Calculated properties

## Cd3Hg3Se2Te4 (P3m1)
PET-MAD-S 1.6 (machine-learned potential) results
arithmetic mean of the Voigt and Reuss shear moduli: 12.96 GPa
E_VRH: 35.14 GPa
single-crystal elastic constant C11: 61.89 GPa
single-crystal elastic constant C12: 31.59 GPa
single-crystal elastic constant C13: 27.86 GPa
single-crystal elastic constant C33: 68.49 GPa

## RbF (F-43m)
PBE+D3(BJ) results
arithmetic mean of the Voigt and Reuss shear moduli: 2.69 GPa
E_VRH: 7.70 GPa
E − E_rocksalt: 110.7 meV per atom
Poisson's ratio from the Hill-averaged bulk and shear moduli: 0.432
measured: RbF (Fm-3m): Poisson's ratio = 0.276 (298.15 K); RbF (NaCl structure, Fm-3m): Young's modulus = 33.35 GPa (polycrystal, 298 K, Voigt-Reuss-Hill average of single-crystal constants, from single-crystal elastic constants); RbF (rock salt, Fm-3m): shear modulus = 12.84 GPa (295 K, Hill average of single-crystal constants, ultrasonic pulse)

## half-Heusler BiPtLa
DFT-PBEsol results
arithmetic mean of the Voigt and Reuss shear moduli: 36.45 GPa
E_VRH: 96.13 GPa
single-crystal elastic constant C11: 153.0 GPa
single-crystal elastic constant C12: 56.11 GPa
single-crystal elastic constant C44: 30.09 GPa
Poisson's ratio from the Hill-averaged bulk and shear moduli: 0.319

## zinc-blende SiGe (F-43m)
LAK results
arithmetic mean of the Voigt and Reuss shear moduli: 65.02 GPa
E_VRH: 153.8 GPa
single-crystal elastic constant C11: 147.3 GPa
single-crystal elastic constant C12: 47.46 GPa
single-crystal elastic constant C44: 77.62 GPa

## BaCa2P2 (Cmc21)
MACE-MPA-0 (machine-learned potential) results
arithmetic mean of the Voigt and Reuss shear moduli: 19.98 GPa
E_VRH: 51.44 GPa

## HfTa2N3 (P-6m2)
PET-OMat-S (machine-learned potential) results
arithmetic mean of the Voigt and Reuss shear moduli: 140.0 GPa
E_VRH: 361.6 GPa
single-crystal elastic constant C11: 422.7 GPa
single-crystal elastic constant C12: 158.2 GPa
single-crystal elastic constant C13: 235.7 GPa
single-crystal elastic constant C33: 558.6 GPa

## K2TaSbO6 (Fm-3m)
DFT (r2SCAN) results
arithmetic mean of the Voigt and Reuss shear moduli: 131.9 GPa
E_VRH: 322.2 GPa
single-crystal elastic constant C11: 419.6 GPa
single-crystal elastic constant C12: 78.85 GPa
single-crystal elastic constant C44: 111.1 GPa

## ReNbP (Pnma)
SevenNet-l3i5 (machine-learned potential) results
arithmetic mean of the Voigt and Reuss shear moduli: 49.77 GPa
E_VRH: 141.1 GPa
Poisson's ratio from the Hill-averaged bulk and shear moduli: 0.417
speed of sound (longitudinal, polycrystalline): 5.508 km s⁻¹
polycrystalline shear wave velocity: 2.078 km s⁻¹
Debye temperature from elastic wave velocities: 285.3 K

## AgLi3Cl4 (R-3m)
SevenNet-l3i5+D3(BJ) (machine-learned potential) results
arithmetic mean of the Voigt and Reuss shear moduli: 13.22 GPa
E_VRH: 35.30 GPa
single-crystal elastic constant C11: 57.45 GPa
single-crystal elastic constant C12: 20.29 GPa
single-crystal elastic constant C13: 24.67 GPa
single-crystal elastic constant C33: 70.17 GPa

## Pb6Se5Te (P-6m2)
PET-OMat-S (machine-learned potential) results
arithmetic mean of the Voigt and Reuss shear moduli: 6.96 GPa
E_VRH: 19.63 GPa
Poisson's ratio from the Hill-averaged bulk and shear moduli: 0.410

## In8P3As5 (R3m)
PET-MAD-S 1.6+D3(BJ) (machine-learned potential) results
arithmetic mean of the Voigt and Reuss shear moduli: 25.79 GPa
E_VRH: 67.83 GPa
single-crystal elastic constant C11: 101.5 GPa
single-crystal elastic constant C12: 44.10 GPa
single-crystal elastic constant C13: 37.07 GPa
single-crystal elastic constant C33: 111.1 GPa

## Sc4In3AlN8 (Pm)
MACE-MPA-0 (machine-learned potential) results
arithmetic mean of the Voigt and Reuss shear moduli: 110.4 GPa
E_VRH: 276.2 GPa
Poisson's ratio from the Hill-averaged bulk and shear moduli: 0.251
speed of sound (longitudinal, polycrystalline): 7.513 km s⁻¹
polycrystalline shear wave velocity: 4.330 km s⁻¹
Debye temperature from elastic wave velocities: 630.6 K

## TiSnBa2O6 (Fm-3m), under 3 GPa
r2SCAN+SOC results
arithmetic mean of the Voigt and Reuss shear moduli: 113.3 GPa
E_VRH: 281.7 GPa
single-crystal elastic constant C11: 322.7 GPa
single-crystal elastic constant C12: 112.7 GPa
single-crystal elastic constant C44: 119.2 GPa

## ScSb (P63/mmc)
PET-OMat-S (machine-learned potential) results
arithmetic mean of the Voigt and Reuss shear moduli: 11.72 GPa
E_VRH: 32.69 GPa
Poisson's ratio from the Hill-averaged bulk and shear moduli: 0.395

## Al3PAs2 (P3m1), on the lattice of Ga3PAs2
GFN1-xTB (tight binding) results
arithmetic mean of the Voigt and Reuss shear moduli: 27.25 GPa
E_VRH: 67.30 GPa
single-crystal elastic constant C11: 83.81 GPa
single-crystal elastic constant C12: 25.68 GPa
single-crystal elastic constant C13: 18.80 GPa
single-crystal elastic constant C33: 86.50 GPa

## CuTh2 (I4/mcm)
PET-OMat-S (machine-learned potential) results
arithmetic mean of the Voigt and Reuss shear moduli: 17.65 GPa
E_VRH: 48.57 GPa
single-crystal elastic constant C11: 85.93 GPa
single-crystal elastic constant C12: 67.04 GPa
single-crystal elastic constant C13: 50.20 GPa
single-crystal elastic constant C33: 83.89 GPa